First-principles data

stishovite (silicon dioxide) | DFT (r2SCAN) | calculated smallest direct gap: 6.483 eV; vs lab value: optical gap 8.75 eV (single crystal, 290 K, optical absorption threshold)
NbPtIn (F-43m) | GW (G0W0 from r2SCAN) | calculated smallest direct gap: 1.029 eV
ScGa4N5 (I4/m) | hybrid DFT (HSE06) | calculated smallest direct gap: 3.240 eV
SO$_2$ (sulfur(IV) oxide) (P2$_1$2$_1$2$_1$) | HSE06+D3(BJ) | calculated smallest direct gap: 4.644 eV
CuGaSe$_2$ (copper gallium selenide) (I-42d), keeping the CuInSe$_2$ lattice | hybrid DFT (HSE06) | calculated smallest direct gap: 0.975 eV; vs lab value: unstrained CuGaSe2 (I-42d): band gap 1.65 eV (optical absorption)
In$_4$AlAs$_5$ (I-4m2) | LC-ωPBE | calculated smallest direct gap: 4.994 eV
CaTe (calcium monotelluride) (P6$_3$/mmc), +1% [1-100] uniaxial strain | DD-r2SCANH | calculated smallest direct gap: 3.267 eV
YCoH$_6$ (R-3m) | r2SCAN0 | calculated smallest direct gap: 4.571 eV
FrHO (Cmc2$_1$) | PBEsol+SOC | calculated smallest direct gap: 3.062 eV
NaCuC$_2$ (P4/mmm), -2% equibiaxial strain in (110) | DFT (r2SCAN) | calculated smallest direct gap: 1.014 eV
MgMoN$_2$ (P6$_3$/mmc), +1% [0001] uniaxial strain | r2SCAN+SOC | calculated smallest direct gap: 1.777 eV
Ba4Se3Te (Pmmm) | DSH | calculated smallest direct gap: 3.274 eV
SrCaSc$_4$O$_8$ (F-43m), +2.25% equibiaxial strain in (110) | DFT (r2SCAN) | calculated smallest direct gap: 4.353 eV
CsLi$_2$SbBr$_6$ (R-3) | hybrid DFT (HSE06) | calculated smallest direct gap: 3.735 eV
La$_4$S$_2$TeSeH$_4$ (C2/m), (001) in-plane biaxial strain of +2.4%, no out-of-plane cell relaxation | hybrid DFT (HSE06) | calculated smallest direct gap: 2.911 eV
tetragonal silicon(IV) sulfide | hybrid DFT (HSE06) | calculated smallest direct gap: 4.348 eV